First-principles data

1. SrAl2Te4 (P4/nbm): GGA-PBEsol lowest optical phonon at the zone centre (negative if imaginary) 39.86 cm⁻¹, mean electronic relative permittivity 7.899, long-wavelength refractive index (mean over directions) 2.811
2. xenotime-type LuPO4: r²SCAN lowest optical phonon at the zone centre (negative if imaginary) 119.8 cm⁻¹, mean lattice thermal conductivity at 300 K 15.53 W/(m K), lattice thermal conductivity across the c axis at 300 K 14.19 W/(m K), lattice thermal conductivity along the c axis at 300 K 18.21 W/(m K), mean lattice thermal conductivity at 300 K with a single isotope of each element 15.55 W/(m K) [experimental value: thermal conductivity 11.97 W/(m K) (polycrystal, 98% dense, 293 K, from thermal diffusivity and specific heat)]
3. Mg2C3 (Pnnm), -3.6% biaxial strain in the (001) plane: r²SCAN (remark: without LO-TO splitting) highest zone-center phonon frequency 1796 cm⁻¹
4. NbIrCo (P63/mmc), +3.6% uniaxial strain along [11-20], other dimensions held: PET-OMat-S (machine-learned potential) lowest optical phonon at the zone centre (negative if imaginary) 71.60 cm⁻¹
5. LaY3Co4 (No. 44): MACE-MPA-0 (machine-learned potential) transverse speed of sound in a polycrystal 2.218 km/s, elastic Debye temperature 268.9 K
6. YScAl4 (No. 216): HSE volume 19.2 Å³ per atom
7. PbHg4S3Se2 (C2/m): PET-OMat-S (machine-learned potential) lowest optical phonon at the zone centre (negative if imaginary) -94.34 cm⁻¹
8. In5P3S3 (No. 25): r²SCAN lattice constant a 4.104 Å, lattice constant b 12.27 Å, lattice constant c 5.845 Å, density 4.305 g/cm³, mean distance to the nearest neighbour 2.488 Å, mean distance from In to its 4 nearest neighbours 2.527 Å